Simulation summary

Crystal & Symmetry & Functional & Bulk modulus [GPa] & experiment \\
\hline
corundum-type V2O3 & R-3c & r2SCAN meta-GGA & 199 & bulk modulus = 175 GPa (powder, X-ray diffraction under hydrostatic compression) \\
BiYCaSe4 & P2/m, No. 10 & r2SCAN+rVV10 & 45 & - \\
GaRuCoTi & F-43m, No. 216 & r2SCAN meta-GGA & 222 & - \\
Na6(PO4)2·H2O & C2/c, No. 15 & r2SCAN+rVV10 & 57 & - \\